Computed values

* WMo₈ in I4/mmm, tetragonal, (100) biaxial strain, ε = +2.4%: PBEsol (remark: without LO-TO splitting) highest zone-center phonon 254 cm⁻¹
* Sc₅AlN₆ in P2/m, monoclinic: PBEsol shear modulus (Hill average) 159.4 GPa, Young's modulus (Hill average) 384.1 GPa, Poisson's ratio (Hill average) 0.205, longitudinal speed of sound in a polycrystal 9.966 km/s, transverse speed of sound in a polycrystal 6.072 km/s, elastic Debye temperature 904.8 K
* In3GaAlP5 in Cm, at 6 GPa: r2SCAN static dielectric constant 11.0
* LaIr₂B₂N in I4/mmm, tetragonal, -0.8% uniaxial deformation along [001]: optB88-vdW volume 13.1 Å³ per atom
* GaAl3N4 in Amm2, +2% uniaxial strain along [100]: DD-RSH-CAM calculated smallest direct gap 5.217 eV; vs lab value: GaAl3N4 (alloy, P63mc): band gap 5.2 eV (film, doped, 295 K, photoluminescence)
* WPtCd in P4/nmm, tetragonal: WC density of states within about 0.2 eV of the Fermi level 0.441 states/eV per atom
* Lu₂InSn₃O₆ in C2/m, monoclinic, (010) biaxial strain, ε = -2%: r2SCAN lattice constant a 5.658 Å, lattice constant b 10.17 Å, lattice constant c 6.919 Å, density 7.951 g/cm³, mean distance to the nearest neighbour 2.202 Å, shortest distance from O to its first shell of neighbours 2.164 Å
* Cu2HgSnS4 in I-42m, -1.6% uniaxial strain along [100]: MACE-MPA-0 (machine-learned potential) energy relative to the unstrained cell 0.535 meV/atom, uniaxial stress, positive in tension -0.474 GPa
* NaGaAs in C2/m, monoclinic, P = 3 GPa: HSE12 lowest optical phonon at the zone centre (negative if imaginary) 84.79 cm⁻¹
* MgAgCl₃ in P3̄1m, trigonal: r2SCAN+D4+SOC (remark: doubtful) hole mass (harmonic mean over directions) 2.227 m_e
* Al₄NP₃ in R3m, rhombohedral: optB88-vdW volume 18.1 Å³ per atom
* Co₂PdPt₅ in I4/mmm, tetragonal, +2.4% uniaxial deformation along [001]: PBEsol magnetic moment 0.73 μB per atom
* Sn₃PbTe₄ in Pm3̄m, cubic: HSE06 formation energy -0.31 eV per atom
* Ta₅Au in C2/m, monoclinic: r2SCAN (remark: without LO-TO splitting) highest zone-center phonon 182 cm⁻¹
* Cu₂CdSnSSe₃ in Cm, monoclinic: PET-OMAD-S (machine-learned potential) elastic Debye temperature 223.9 K
* LiY₂AuO₂Te₂ in P4̄m2, tetragonal, +1.6% uniaxial deformation along [100]: PBEsol volume 19.3 Å³ per atom